DFT results

In experiments on MoSSe (P3m1), the optical gap is 1.78 eV (film, 1 layer, 0 K, photoluminescence of the neutral exciton). With HSE06+D3(BJ), we obtain for MoSSe [Pnnm] a calculated largest Eg near the Fermi energy of 1.394 eV and a calculated ε(lowest unoccupied) − ε(highest occupied) of 1.394 eV.
With r2SCAN+D3(BJ), we obtain for La_Hf (next to 6 Se) in SnHf₂Se₄Te₂ [P3m1] (substituted fraction x = 1/8) an electronic DOS in a window of about ±0.4 eV centered on the Fermi energy of 0.232 states/eV per atom.
Calculations on Fᵢ⁰ in HgLiCsF₆ [P312] (simulation box of 27 atoms) with DFT-r2SCAN (remark: doubtful: the cells may differ in a second way, such as a distortion that only some of them made, so their differences needn't come from the stated change) yield an electronic DOS in a window of about ±0.4 eV centered on the Fermi energy of 0.412 states/eV per atom.
Calculations on Zr_Mg in hexagonal MgB₂ (substituted fraction x = 1/24) with rev-vdW-DF2 (remark: doubtful: it includes the strain energy of another functional's geometry) yield a substitution energy E_sub of -2.51 eV.
Calculations on Co_Ga⁰ (12-fold site) in Ga₄Co₂Zr₃ [P-6] (27-atom supercell, referenced to the pure elements) with r2SCAN+rVV10 (remark: doubtful: it includes the strain energy of another functional's geometry) yield a formation enthalpy of 1.14 eV.
Calculations on Zr_Ca in In₂CuCa [Cmcm] (substituted fraction x = 1/8) with AM05 (remark: doubtful: it includes the strain energy of another functional's geometry) yield a substitution energy E_sub of 1.01 eV.
With DFT-PBEsol, we obtain for the Y₂CaO₂ (100) surface [I4/mmm] (7.8 Å thin film) (remark: doubtful) an electronic DOS in a window of about ±0.2 eV centered on the Fermi energy of 0.716 states/eV per atom.
With HSEsol, we obtain for the ZnAcAsO (100) surface [P4/nmm] (6.2 Å thin film) a calculated smallest direct gap of 1.265 eV.
Calculations on Hᵢ⁰ in Zn₄CdMgTe₆ [P1] (simulation box of 36 atoms) with DD-r2SCANH yield a calculated largest Eg near the Fermi energy of 1.178 eV, a calculated ε(lowest unoccupied) − ε(highest occupied) of 1.028 eV, a net spin magnetic moment per cell of 1 μ_B and a largest atomic spin magnetic moment of 0.146 μ_B.
As measured, CdS (P63mc) has an electron affinity of 4.5 eV (approximate value). Calculations on the CdS (11-20) surface [R3m] (8.2 Å thin film) with HSEsol yield an electron affinity of 4.03 eV.
With HISS+SOC, we obtain for the ZnHgMg₂S₄ (100) surface [I-42m] (11.3 Å thin film) an electron affinity of 3.47 eV.
With DFT-HSE06, we obtain for the (001) surface of FePt2Ni6 [C2/m] (14.4 Å film) an electronic DOS in a window of about ±0.2 eV centered on the Fermi energy of 0.215 states/eV per atom, a degree of spin polarisation around EF of 11.65 % and a largest atomic spin magnetic moment of 3.418 μ_B.
Measurements on InSb (F-43m) find a = 6.479 Å (298 K). Calculations on InSb-I with DFT-r2SCAN yield a lattice constant a of 6.558 angstrom.
Calculations on Br_Se (next to 3 Ag and 1 Cr) in CrAgSrSe₃ [P2₁/m] (doped with 8.33% bromine) with DFT-r2SCAN yield a net spin magnetic moment per cell of 13 μ_B and a largest atomic spin magnetic moment of 3.591 μ_B.
With vdW-DF, we obtain for Y₄O [Pm-3m] an electronic DOS in a window of about ±0.4 eV centered on the Fermi energy of 1.177 states/eV per atom.
Calculations on MoNbAs₄ [P2/m] with DFT-r2SCAN yield a mean interatomic distance between niobium and its 11 nearest neighbouring atoms of 2.851 angstrom.
Calculations on SnWF₅ [C2/c] with DFT-PBEsol yield a G_VRH of 17.82 GPa, a modulus of elasticity (Hill average) of 44.97 GPa, a ν_VRH of 0.262, a longitudinal wave velocity of the polycrystalline aggregate of 2.976 km/s, a transverse wave speed cT in a polycrystalline solid of 1.691 km/s and a Debye temperature (elastic) of 226.3 K.
Experimentally, undoped InLiS2 (Pna21) has a band gap of 3.56 eV (295 K, optical transmittance). With DFT-PBEsol, we obtain for v_In⁰ in orthorhombic InLiS₂ (simulation box of 32 atoms) a calculated largest Eg near the Fermi energy of 0.994 eV and a calculated ε(lowest unoccupied) − ε(highest occupied) of 0.501 eV.
Calculations on CuSr₂Ba₂ [P4/mmm] with DFT-r2SCAN yield a lattice constant a of 6.273 angstrom and a cell parameter along the c axis of 6.403 angstrom.
With DFT-HSE06, we obtain for Zn_Ga in AlGaPdRu [F-43m] (substituted fraction x = 1/8) an electronic DOS in a window of about ±0.4 eV centered on the Fermi energy of 0.237 states/eV per atom.
Calculations on CaY2O4 [Cmcm] with DFT-r2SCAN yield a calculated band gap of 3.68 eV.
With DFT-PBEsol, we obtain for Zn_Pd (4-fold site) in Pd₃FeLa₂As₄ [C222] (substituted fraction x = 1/9) (remark: not the ground state) a lattice constant a of 6.122 angstrom, a lattice parameter b of 6.134 angstrom, a cell parameter along the c axis of 9.943 angstrom, an avg. dopant–NN distance (4 neighbors) of 2.491 angstrom and a ΔV/V (per-atom volumes) of 0.089 %.
Calculations on the ZnSrO₂ (100) surface [Pna2₁] (9.4 Å thin film) with DFT-PBEsol yield an electron affinity of 1.73 eV.
With DFT (LDA), we obtain for AgMg₂Ca₃ [C2/m] an electronic DOS in a window of about ±0.4 eV centered on the Fermi energy of 0.762 states/eV per atom.